DFT results

| Compound | Space group | Case | Functional | Remark | Result | measured |
|---|---|---|---|---|---|---|
| NiIr2Si2 | P-3m1 | - | PET-OMat-S (machine-learned potential) | - | lowest zone-center optical phonon frequency (negative if imaginary) 117.2 1/cm | - |
| PbGe$_{6}$Se$_{3}$Te$_{4}$ | #160 | - | rev-vdW-DF2 | - | enthalpy of formation -0.19 eV atom⁻¹ | - |
| Co$_{3}$RuNi$_{4}$Si$_{4}$ | #2 | - | SevenNet-l3i5 (machine-learned potential) | doubtful: it relaxed to a cell whose proportions differ from the given one's by over 8% | ΔE vs. Pm order 3.132 meV/atom | - |
| In$_{2}$AlB$_{2}$N$_{5}$ | #160 | - | MS0 | - | m$_{e}$* 0.23 m0 | - |
| As2Ga2S3Te3 | R3m | - | rev-vdW-DF2 | - | volume per atom 23.4 A^3/atom | - |
| La$_{6}$O$_{6}$SeS$_{2}$ | #162 | - | r2SCAN-L | - | m$_{e}$* 0.94 m0 | - |
| C$_{2}$N$_{2}$O$_{6}$S$_{2}$ | #15 | - | HSE06+D3 | - | calculated VBM–CBM gap 5.36 eV | - |
| La4SbP2Se | P2/m | on the lattice of La4AsP2Se | DFT (r2SCAN) | - | density of states N(E) averaged over approximately E$_{F}$ ± 0.2 eV 0.290 states/eV per atom | - |
| Mo$_{2}$Al$_{3}$ | #139 | - | HISS | - | calculated VBM–CBM gap 0.00 eV | - |
| Hf$_{3}$Sn | #221 | - | DFT (r2SCAN) | - | enthalpy of formation -0.27 eV atom⁻¹ | - |
| Cd$_{4}$Pd$_{2}$GaAl | #187 | (0001) plane strained biaxially by +2.4%, remaining dimensions unchanged | r2SCAN-L | doubtful | energy relative to the unstrained structure 13.17 meV/atom | - |
| Y$_{2}$ZnSnO$_{6}$ | #12 | - | DFT (r2SCAN) | - | m$_{e}$* 0.44 m0 | - |
| Pb$_{3}$GeS$_{2}$Se$_{2}$ | #65 | - | DFT (r2SCAN) | - | calculated VBM–CBM gap 0.31 eV | - |
| C40 NbSi$_{2}$ | - | +1.5% isotropic strain within the (10$\bar{1}$0) plane | DFT (PBEsol) | - | volume per atom 14.7 A^3/atom | unstrained NbSi2 (P6222): volume 14.60 Å³/atom (diffraction) |
| Ti2Co3NiSi4 | C222 | - | DFT (PBEsol) | - | volume per atom 12.5 A^3/atom | - |
| HfZrPtS$_{6}$ | #8 | constrained to the HfZrPtSe$_{6}$ lattice | r2SCAN+rVV10 | - | VRH shear modulus G 14.00 GPa; E$_{VRH}$ 32.06 GPa; isotropic Poisson ratio (VRH) 0.145 | - |
| CaZn2O3 | P3m1 | at 6 GPa | DFT (PBEsol) | - | m$_{e}$* 0.23 m0 | - |
| Ag$_{5}$Sn$_{3}$ | #12 | - | hybrid DFT (HSE06) | - | calculated VBM–CBM gap 0.00 eV | - |
| PtS$_{2}$Cl$_{6}$ | #2 | under 1 GPa | HSE06+D3(BJ) | doubtful | m$_{e}$* 0.78 m0 | - |
| Cs2H2SSe | P-1 | P-1 order with 0% unlike pairs | DFT (r2SCAN) | doubtful: a label or description may not fit the structure that was computed | enthalpy of formation -0.89 eV atom⁻¹ | - |
| TaRuPt4 | F-43m | - | MS-B86bl | - | enthalpy of formation -0.06 eV atom⁻¹ | - |
| Li$_{2}$SrGeS$_{3}$Se | #8 | - | hybrid DFT (HSE06) | - | average Sr-site bond length (8 nearest neighbors) 3.192 angstrom | - |
| V$_{3}$B$_{4}$ | #71 | - | MACE-MPA-0 (machine-learned potential) | - | volume per atom 8.6 A^3/atom | volume 8.62 Å³/atom (295 K, diffraction) |
| Al$_{2}$Se$_{3}$ | #44 | - | TASK | - | hole effective mass (harmonic mean over directions) 0.972 m0 | - |
| SrMgPd4Sn2 | R-3m | - | rSCAN | doubtful: it includes the strain energy of another functional's geometry | enthalpy of formation -0.68 eV atom⁻¹ | - |
| TaCo$_{4}$Si$_{5}$ | #123 | - | DFT (PBEsol) | - | volume per atom 11.3 A^3/atom | - |
| Pb$_{2}$GeCl$_{6}$ | #166 | - | r2SCAN+rVV10 | - | hole effective mass (harmonic mean over directions) 1.641 m0; VRH shear modulus G 8.39 GPa; E$_{VRH}$ 21.88 GPa; isotropic Poisson ratio (VRH) 0.303 | - |
| FePt$_{5}$ | #65 | non-spin-polarized | RPA@PBEsol | doubtful: it includes the strain energy of another functional's geometry | energy relative to the ferromagnetically initialized state 1148 meV per Fe atom | - |
| Ra$_{2}$LaOsO$_{6}$ | #225 | +3% isotropic strain within the (001) plane | DFT (PBEsol) | - | R at 589 nm 20.62 %; real refractive index (589 nm) 2.663; Im(ñ) at 589 nm 0.046; real refractive index (193 nm) 2.508; Im(ñ) at 193 nm 1.601 | - |
| MgZn$_{4}$STe$_{4}$ | #119 | [110] axis strained uniaxially by +1.5% | hybrid DFT (HSE06) | - | calculated direct gap E$_{g}$,dir 2.189 eV; energy relative to the unstrained structure 0.780 meV/atom; axial stress under uniaxial loading (tensile positive) 0.627 GPa | - |
| Sc2InGaN4 | Ima2 | at 5 GPa | hybrid DFT (HSE06) | - | lattice parameter along the a axis 6.692 angstrom; lattice parameter b 6.717 angstrom; length of lattice vector c 9.603 angstrom; ρ 5.085 g/cm³; ⟨d$_{NN}$⟩ 2.014 angstrom; shortest Ga–neighbor distance in the first coordination shell 1.960 angstrom | - |
| Mo$_{3}$Nb$_{7}$ | #12 | - | hybrid DFT (HSE06) | - | calculated VBM–CBM gap 0.00 eV | - |